Calculated properties

crystal; symmetry; system; functional; bulk modulus K [GPa]; expt.
CdZn2S3; #156; -; DFT-PBEsol; 71; -
PtVGeSi; #6; -; PET-OMat-S (machine-learned potential); 146; -
BaCdF4; #166; -; PET-MAD-S 1.6 (machine-learned potential); 76; -
Zr3GeO8; #12; -; vdW-DF2; 170; -
In2AlP2As; #156; -; GFN1-xTB (tight binding); 62; -
Pd4GeSi; Pmc21; -; SevenNet-l3i5 (machine-learned potential); 154; -
hafnium monocarbide; #225; on the lattice of TiC; DFT-PBEsol; 548; unstrained HfC (rock salt, Fm-3m): bulk modulus = 243 GPa (single crystal, from measured single-crystal elastic constants)
In2GaAlO6; #187; -; MACE-MPA-0 (machine-learned potential); 168; -
HfNbO4; #14; -; SevenNet-0 (machine-learned potential); 204; -
Cd6Se5Te; #146; -; bond-order (force field); 43; -
InTe; P63/mmc; -; PBE+D3(BJ); 23; InTe (I4/mcm): bulk modulus = 28.7 GPa (high-pressure diffraction)
CdZn3S4; #156; -; PET-MAD-S 1.6 (machine-learned potential); 70; -